Simulation summary

When PdCu [Pnma] is calculated with MEAM (force field), the volume is 12.7 Å³/atom. When PdCu (Pm-3m) is measured, the volume is 13.34 Å³/atom (diffraction).
We ran r2SCAN on LuLiCl4 [I41/a, no. 88] (-1.2% biaxial strain in the (100) plane) and found that its volume is 21.4 Å³/atom.
We ran SevenNet-0 (machine-learned potential) on MgZn4Se2Te3 [R3m] and found that its formation energy is -0.64 eV/atom.
We ran MACE-MPA-0 (machine-learned potential) on GaIn3As3Sb [Amm2, no. 38] and found that its bulk modulus is 49 GPa.